PBEsol run on intermetallic Pd₅Au₂Cu (space group Pbam, orthorhombic), neutral Cu monovacancy, 32-atom cell finished: N(E) within ~0.4 eV of EF = 1.151 states/eV per atom
r2SCAN run on BeSiAs₂ (space group Pmn2₁, orthorhombic) (remark: doubtful) finished: harmonic mean of the directional hole effective masses = 0.411 mₑ
BEEF-vdW run on BaAuZn₂Ge (barium gold zinc germanide) (space group I4mm, tetragonal) finished: N(E) within ~0.4 eV of EF = 0.399 states/eV per atom
SevenNet-0 (machine-learned potential) run on TiNb5C3 (space group R3), neutral C vacancy, 36-atom cell, from the pure elements finished: formation enthalpy = 1.82 eV
HSE06 run on CaSnO₃ (calcium tin oxide) (space group Pnma, orthorhombic), (100) surface plane, 5.7 Å film finished: VBM depth below vacuum = 6.64 eV; vs experiment: CaSnO3 (Pnma): ionisation energy = 8.305 eV (film, 12 nm, in situ UPS)
HISS run on SrZnOTe (space group Cmc2₁, orthorhombic), (100) surface plane, 10.6 Å film (remark: doubtful: it includes the strain energy of another functional's geometry) finished: surface energy σ = 0.49 J m⁻²
r²SCAN+SOC run on intermetallic Nb₆Mo (space group C2/m, monoclinic) finished: average volume per atom = 17.6 Å3/atom
PBEsol run on Co₃Si (cobalt silicide) (space group Pm3̄m, cubic), neutral Co monovacancy, 32-atom cell, Co-rich finished: formation enthalpy = 1.65 eV
HSE06 run on Li3BrI2 (space group Imm2), (100) surface, 10.9 Å film finished: calculated direct band gap = 5.475 eV
HSE06 run on Cs₄CdHgTe₄ (cesium cadmium mercury telluride) (space group I222, orthorhombic) finished: mean interatomic distance between mercury and its 4 nearest neighbouring atoms = 2.900 Å
EV93 run on PtNi3O6 (space group R3), neutral O vacancy (site 2 of 2), 40-atom cell finished: total magnetic moment per cell = 0.004 μ_B, maximum local spin moment = 1.438 μ_B
PBEsol run on intermetallic MnAu₄Ag (space group P4/mmm, tetragonal), (110) surface plane, 9.5 Å film (remark: not the ground state) finished: surface energy σ = 1.08 J m⁻²
HSE06 run on intermetallic MgHfZn₂ (space group Fm3̄m, cubic), In-on-Zn substitution, 1 in 16 finished: N(E) within ~0.4 eV of EF = 0.312 states/eV per atom
r²SCAN+SOC run on intermetallic La₅Ru₃Ga₂ (space group I2₁3, cubic), Pb-on-Ga substitution, 1 in 8 (remark: doubtful: it includes the strain energy of another functional's geometry) finished: substitution energy = 0.27 eV
r2SCAN run on Sr₂SnRuO₆ (strontium tin ruthenium oxide) (space group C2/m, monoclinic) finished: calculated Eg = 0.00 eV
r²SCAN+rVV10 run on NbSe2 (space group P63/mmc), Ca substituting for Nb (site 2 of 2), 1 in 12 finished: N(E) within ~0.4 eV of EF = 0.543 states/eV per atom